Calculated properties

InSb₂S (space group P1̄, No. 2)
functional: rVV10
remark: doubtful: it includes the strain energy of another functional's geometry
E_f: -0.20 eV/atom

CoPd₃ (space group P4/mmm, No. 123)
functional: DFT (LDA)
calculated band-gap energy: 0.00 eV

AgCu₂Al₃ (space group P3̄m1, No. 164)
functional: DFT-r2SCAN
volume per atom: 14.1 A^3/atom

WC-type ruthenium monoboride, under biaxial strain of +2% in the (101̄0) plane, other dimensions fixed
functional: DFT-r2SCAN
remark: without LO-TO splitting
ω_max(Γ): 506 1/cm

ordered Mg₀.₅Zn₀.₅SnSe₁.₅Te₀.₅ (space group Cm, No. 8)
functional: vdW-DF2
calculated band-gap energy: 0.89 eV

Ti₄Fe (space group I4/m, No. 87)
functional: DFT-PBEsol
volume per atom: 14.8 A^3/atom

ordered TeOI₃.₅Br₀.₅ (space group P1, No. 1)
functional: sX-LDA
volume per atom: 35.2 A^3/atom

ZrScPd₄Zn₆ (space group I4mm, No. 107)
functional: vdW-DF-C09
remark: doubtful: it includes the strain energy of another functional's geometry
E_f: -0.45 eV/atom

beryllium selenide (BeSe) (space group P4/nmm, No. 129), -0.5% [100] uniaxial strain
functional: DFT (LDA)
lowest zone-center optical phonon frequency (negative if imaginary): 131.5 1/cm

PdRh₂ (space group Immm, No. 71)
functional: LDA+SOC
D(E) averaged from about 0.2 eV below to about 0.2 eV above E_F: 1.770 states/eV per atom

PtNO₂F₆ (space group Cmmm, No. 65), under 1.5 GPa
functional: rVV10
lowest zone-center optical phonon frequency (negative if imaginary): -34.15 1/cm

Ba₂CdB₂O₆ (space group C2/m, No. 12), +1% [010] uniaxial strain
functional: evGW0@r²SCAN
calculated smallest direct gap: 5.614 eV

Rh₄Pt (space group I4/m, No. 87)
functional: PBEsol+DMFT
long-time d-shell moment in the paramagnet (maximum over sites): 0.151 μ_B
instantaneous d-shell moment (maximum over sites): 1.319 μ_B
m*/m_band: 1.204

RbNaZnSe₂ (space group I4̄m2, No. 119)
functional: DFT-PBEsol
single-crystal elastic constant C13: 12.48 GPa
single-crystal elastic constant C33: 35.20 GPa
single-crystal elastic constant C44: 8.05 GPa
ν_VRH: 0.282
v_L (polycrystal): 3.103 km/s
transverse wave speed c_T in a polycrystalline solid: 1.708 km/s

BaBO₃ (space group P1, No. 1)
functional: DFT (LDA)
E_f: -2.73 eV/atom

Ti6PdAu (space group Pm-3)
functional: DFT-PBEsol
ν_VRH: 0.321
v_L (polycrystal): 5.488 km/s
transverse wave speed c_T in a polycrystalline solid: 2.816 km/s
Debye temperature from elastic constants: 374.3 K

Mo2S3Se (space group Pm)
functional: DFT (LDA)
remark: doubtful: it includes the strain energy of another functional's geometry
E_f: -0.82 eV/atom

ordered In₀.₅Al₀.₅GaPBi (space group Amm2, No. 38)
functional: PET-OMat-S (machine-learned potential)
transverse wave speed c_T in a polycrystalline solid: 2.083 km/s
Debye temperature from elastic constants: 227.2 K

ordered Mg₀.₂₅Cd₀.₇₅Se₀.₂₅Te₀.₇₅ (space group Pmm2, No. 25)
functional: DFT-PBEsol
remark: without LO-TO splitting
ω_max(Γ): 264 1/cm

ilmenite-type MnNiO₃ (space group R3̄, No. 148), ε_biax = -3% in the (0001) plane
functional: ωB97X
calculated band-gap energy: 8.41 eV
experiment: MnNiO3 (rhombohedral, R-3): band gap 2.2 eV (nanostructure, UV-visible absorption)

LiSiNO (space group Pmmn, No. 59)
functional: DFT-HSE06
calculated band-gap energy: 5.61 eV

In7Sb2 (space group P-31m)
functional: DFT-HSE06
remark: without LO-TO splitting
ω_max(Γ): 97 1/cm

LiSc₂TaO₆ (space group R3, No. 146), ε_biax = +1.5% in the (0001) plane
functional: DD-RSH-CAM+SOC
calculated smallest direct gap: 7.470 eV

ordered Rb₀.₅Na₀.₅BeP (space group P4mm, No. 99)
functional: MS1
electron effective mass: 0.32 m_0